Simulation summary

Within BEEF-vdW, beta-NiGa (compare: structure) is found to have a formation energy in BEEF-vdW of -0.330 eV per atom, a spread of the formation energy over BEEF-vdW's ensemble of 0.131 eV per atom, a spread of the energy above the lower structure in its try's report of 30 meV per atom and a share of the ensemble in which it lies below the lower structure in its try's report of 10 %. In the lab, it shows a formation enthalpy of -89.81 kJ/mol (powder, 298 K, direct synthesis calorimetry).
Within BEEF-vdW, Li₃FeSe₂I₂ (P-4m2) (compare: mixture) is found to have a formation energy in BEEF-vdW of -0.918 eV per atom, a spread of the formation energy over BEEF-vdW's ensemble of 0.104 eV per atom, a spread of the energy above the mixture of its competing phases of 60 meV per atom and a share of the ensemble in which it lies below the mixture of its competing phases of 38 %.
Within BEEF-vdW, LiMgBeH5 (P-1) (compare: mixture) is found to have a formation energy in BEEF-vdW of -0.218 eV per atom, a spread of the formation energy over BEEF-vdW's ensemble of 0.160 eV per atom, a spread of the energy above the mixture of its competing phases of 4 meV per atom and a share of the ensemble in which it lies below the mixture of its competing phases of 16 %.
LiCu2Sn (P63/mmc) (compare: mixture) was studied in BEEF-vdW, where its formation energy in BEEF-vdW equals -0.172 eV per atom, its spread of the formation energy over BEEF-vdW's ensemble equals 0.053 eV per atom, its spread of the energy above the mixture of its competing phases equals 20 meV per atom and its share of the ensemble in which it lies below the mixture of its competing phases equals 47 %.
Within BEEF-vdW, Na3LiGe2O6 (C2/m) (compare: mixture) is found to have a formation energy in BEEF-vdW of -1.782 eV per atom, a spread of the formation energy over BEEF-vdW's ensemble of 0.203 eV per atom, a spread of the energy above the mixture of its competing phases of 26 meV per atom and a share of the ensemble in which it lies below the mixture of its competing phases of 0.0 %.
Within BEEF-vdW, Li₈Sb₂O₈(O₂) (P-1) (compare: mixture) is found to have a formation energy in BEEF-vdW of -1.761 eV per atom, a spread of the formation energy over BEEF-vdW's ensemble of 0.206 eV per atom, a spread of the energy above the mixture of its competing phases of 12 meV per atom and a share of the ensemble in which it lies below the mixture of its competing phases of 0.0 %.
LiCu₅Si₂ (P4/mmm) (compare: mixture) was studied in BEEF-vdW, where its formation energy in BEEF-vdW equals -0.095 eV per atom, its spread of the formation energy over BEEF-vdW's ensemble equals 0.077 eV per atom, its spread of the energy above the mixture of its competing phases equals 28 meV per atom and its share of the ensemble in which it lies below the mixture of its competing phases equals 13 %.
PO₂ (Cm) (compare: mixture) was studied in BEEF-vdW (remark: relaxed again to a c axis 7% longer than its try's), where its formation energy in BEEF-vdW equals -1.774 eV per atom, its spread of the formation energy over BEEF-vdW's ensemble equals 0.156 eV per atom, its spread of the energy above the mixture of its competing phases equals 24 meV per atom and its share of the ensemble in which it lies below the mixture of its competing phases equals 44 %.
BaSiO₂Cl₂ (P6₃/mmc) (compare: mixture) was studied in BEEF-vdW (remark: relaxed again to a c axis 7% longer than its try's), where its formation energy in BEEF-vdW equals -2.756 eV per atom, its spread of the formation energy over BEEF-vdW's ensemble equals 0.204 eV per atom, its spread of the energy above the mixture of its competing phases equals 15 meV per atom and its share of the ensemble in which it lies below the mixture of its competing phases equals 1 %.
TlInS₂ (Fd-3m) (compare: structure) was studied in BEEF-vdW, where its formation energy in BEEF-vdW equals -0.495 eV per atom, its spread of the formation energy over BEEF-vdW's ensemble equals 0.091 eV per atom, its spread of the energy above the lower structure in its try's report equals 17 meV per atom and its share of the ensemble in which it lies below the lower structure in its try's report equals 0.0 %.
ScZr₃Cl₄ (R-3m) (compare: mixture) was studied in BEEF-vdW, where its formation energy in BEEF-vdW equals -1.424 eV per atom, its spread of the formation energy over BEEF-vdW's ensemble equals 0.130 eV per atom, its spread of the energy above the mixture of its competing phases equals 27 meV per atom and its share of the ensemble in which it lies below the mixture of its competing phases equals 1 %.
Within BEEF-vdW, Tm3Lu3AuBi2 (P-62m) (compare: mixture) is found to have a formation energy in BEEF-vdW of -0.494 eV per atom, a spread of the formation energy over BEEF-vdW's ensemble of 0.158 eV per atom, a spread of the energy above the mixture of its competing phases of 57 meV per atom and a share of the ensemble in which it lies below the mixture of its competing phases of 35 %.